First-principles data

compound  space group  case  theory  remark  result  measured
BaSi₂  No. 191  -3% equibiaxial strain in (112̄0)  r2SCAN  -  atomic volume 24 A^3/atom  unstrained BaSi2 (P6/mmm): volume = 26.87 Å³/atom (diffraction)
ordered Mg₀.₈Zn₀.₂O  No. 71  -2% equibiaxial strain in (010)  LDA  -  E_strained − E_unstrained 8.536 meV atom⁻¹; average in-plane normal stress (+ tensile, − compressive) -7.832 GPa  -
ordered Ge₀.₂₅Si₀.₇₅C  No. 115  -  SevenNet-0 (machine-learned potential)  -  enthalpy of formation -0.1 eV per atom  -
AlBN₂  No. 115  -1% equibiaxial strain in (001)  PET-OMAD-S (machine-learned potential)  -  E_strained − E_unstrained 2.624 meV atom⁻¹; average in-plane normal stress (+ tensile, − compressive) -5.294 GPa  -
TiZn₅Sb  No. 123  -  PET-OMat-S (machine-learned potential)  -  second-order elastic constant C11 68.88 GPa; second-order elastic constant C12 84.64 GPa; second-order elastic constant C13 60.40 GPa; second-order elastic constant C33 99.82 GPa; second-order elastic constant C44 37.74 GPa  -
Y2MnCo2  Immm  -  r2SCAN  doubtful  enthalpy of formation -0.1 eV per atom  -
ordered W₀.₅Mo₀.₅Pt  No. 123  -  r2SCAN  -  second-order elastic constant C13 212.6 GPa; second-order elastic constant C33 488.6 GPa; second-order elastic constant C44 192.2 GPa; Poisson's ratio (Hill) 0.285; speed of sound (longitudinal, polycrystalline) 5.287 km s⁻¹; transverse sound velocity vt of the polycrystalline aggregate 2.897 km s⁻¹  -
ordered CsAlSe₀.₅S₁.₅  No. 6  -  r2SCAN  -  average distance from S to its 2 nearest neighbors 2.257 Å; average distance from Se to its 2 nearest neighbors 2.392 Å  -